DFT results

Compound & Space group & Case & measured & Theory & Remark & Result \\
\hline
As3 Ga2 In3 Sb2 & Cm & neutral In-site vacancy (VIn) (next to 1 As and 3 Sb), simulation box of 30 atoms & - & HSEsol & doubtful: the k-mesh, or the interpolation on it, may be too coarse & net magnetic moment of the simulation cell (spin only) 0.496 μB; highest spin magnetic moment among all atomic sites 0.035 μB \\
Ga1 N3 Sc2 & P-3m1 & (10-10) surface plane, film thickness 10.9 Å & - & PBEsol & - & calculated band-gap energy 1.0 eV \\
α-Fe & - & (110) surface plane, film thickness 17.7 Å & Fe (Im-3m): mean surface energy = 1.95 J/m² (in ultra high vacuum or helium) & LDA & doubtful: it includes the strain energy of another functional's geometry & surface energy per unit area 3.3 J/m2 \\
Hg1 Te1 & F-43m & - & volume = 34.01 Å³/atom (diffraction) & PET-MAD-S 1.6 (machine-learned potential) & - & V/N 36 Å³/atom \\
ordered Hf0.5Zr0.5S2 & P2/m & Cl atom occupying a S lattice site (ClS) (next to 1 Hf and 2 Zr), at +2% equibiaxial strain parallel to the (100) plane ({0001} in the hexagonal setting), 1 of every 16 replaced & - & r2SCAN+rVV10 & doubtful: it includes the strain energy of another functional's geometry & substitution energy E_sub -0.2 eV \\
SrTaNO2 & Pmc21 & (010) surface, 17.2 Å film & - & PBEsol & - & valence band maximum below the vacuum level 5.6 eV \\
Al2 N1 P1 & P3m1 & (11-20) surface plane, film thickness 7.0 Å & - & PBEsol & - & electron affinity χ 3.9 eV \\
1T-PtSe2 & - & two-dimensional crystal, thickness 1 layer & - & optB88-vdW & - & valence band maximum below the vacuum level 5.9 eV \\
ferroelectric LiNbO3 & - & (11-20) surface plane, film thickness 10.3 Å & bulk LiNbO3 (R3c): smallest direct gap = 3.9 eV (single crystal, 298 K, direct transition) & HSE06@PBE & - & calculated direct band gap 5.055 eV \\
Bi4 Hf1 Sb2 Sr1 & P-4m2 & - & - & PBEsol & - & calculated band-gap energy 0.0 eV \\
Cd3 S4 Te1 Zn2 & I-4m2 & - & - & PET-OMat-S (machine-learned potential) & - & formation energy -0.6 eV/atom \\
Ge6 Si1 & C2/m & neutral Ge-site vacancy (VGe) (site 5 of 6), germanium-rich, 56 atoms/cell & - & r2SCAN & doubtful: it includes the strain energy of another functional's geometry & formation energy E_f 2.9 eV \\
ordered Ge2.5Si0.5N4 & Pm & C atom occupying a N lattice site (CN) (site 2 of 8), 1 out of 16 & - & r2SCAN & - & net magnetic moment of the simulation cell (spin only) 1 μB; highest spin magnetic moment among all atomic sites 0.461 μB \\
SnS2 & Fd-3m & - & - & PET-OMAD-S (machine-learned potential) & - & V/N 23 Å³/atom \\
C16 Zr2Ni & - & neutral C interstitial defect (C_i), nickel-rich, 24 atoms/cell & - & PBE & - & formation energy E_f 0.2 eV \\
Al2 As3 Ga8 P1 Sb6 & P1 & - & - & PET-MAD-S 1.6+D3(BJ) (machine-learned potential) & - & bulk elastic modulus 59 GPa \\
C1 Hf1 N1 Zr1 & R3m & neutral Hf-site vacancy (VHf), simulation box of 28 atoms & - & PBE & - & mean outward relaxation of the nearest neighbours around the defect 0.135 Å; largest displacement magnitude among host-lattice atoms 0.155 Å \\
In2GaSb2As & Cm & (010) surface, 4.5 Å film & - & r2SCAN & doubtful: it includes the strain energy of another functional's geometry & surface energy per unit area 0.4 J/m2 \\
α-SnO & P4/nmm & two-dimensional crystal, 5L & SnO (P4/nmm): work function = 5.2 eV (film) & LDA & doubtful & work function 4.2 eV \\
Be1 Cd4 Se2 Te3 & Cm & (010) surface plane, film thickness 6.5 Å & - & PBEsol & - & surface energy per unit area 0.3 J/m2 \\
Bi2 Sb4 Te9 & P-1 & - & - & PBE+D3(BJ) & - & length of lattice vector a 4.307 Å; lattice parameter b 10.37 Å; lattice parameter c 11.40 Å \\
C1 Hf4 N3 & Pm-3m & neutral Hf-site vacancy (VHf) (next to 6 N), 32-site supercell, all Δμ = 0 relative to the elemental phases & - & r2SCAN & - & formation energy E_f 2.2 eV \\
As1 Cd1 P1 & I2_12_12_1 & - & - & PET-OMAD-S (machine-learned potential) & - & highest Γ-point phonon frequency of the simulation cell 358.7 1/cm; excess enthalpy over a mechanical mixture of I4122 CdAs2 and I4122 CdP2 21.92 meV per atom \\
C3 Ge2 Pb1 & P3m1 & neutral C-site vacancy (VC) (site 2 of 3), simulation box of 24 atoms & - & PBEsol & - & density of states within about 0.4 eV of the Fermi energy 0.209 states/eV per atom \\
As1 Si1 Ta1 & P4/nmm & (100) surface plane, film thickness 8.7 Å & - & PBEsol & - & density of states within about 0.2 eV of the Fermi energy 0.491 states/eV per atom \\
Mo3Se2S4 & P1 & - & - & HSE06@PBE & - & calculated band-gap energy 1.2 eV \\
Cd1 Hg1 Se1 Te1 & Pmm2 & neutral Se-site vacancy (VSe), 32-site supercell, all Δμ = 0 relative to the elemental phases & - & SevenNet-l3i5 (machine-learned potential) & - & formation energy E_f 1.9 eV \\
chalcopyrite CuGaSe2 & I-42d & (110) surface, 8.1 Å film & - & PET-OMat-S (machine-learned potential) & - & surface energy per unit area 0.3 J/m2 \\
Sb4SSe2Te3 & Cm & sheet, 1 layer & - & HSE06@PBE & doubtful & valence band maximum below the vacuum level 5.0 eV \\
Sc2AlN3 & Immm & (001) surface, 9.2 Å film & - & LDA & - & valence band maximum below the vacuum level 3.6 eV \\
Pb1 Sc2 Zn1 & P4/mmm & - & - & PBEsol & - & formation energy -0.4 eV/atom \\
Cd1 Mn1 O7 V2 & C2 & - & - & PBE & - & Poisson's ratio (Voigt–Reuss–Hill average) 0.385; aggregate compressional wave velocity VP 5.053 km s⁻¹; vt (polycrystal) 2.183 km s⁻¹; θD^el 307.5 K \\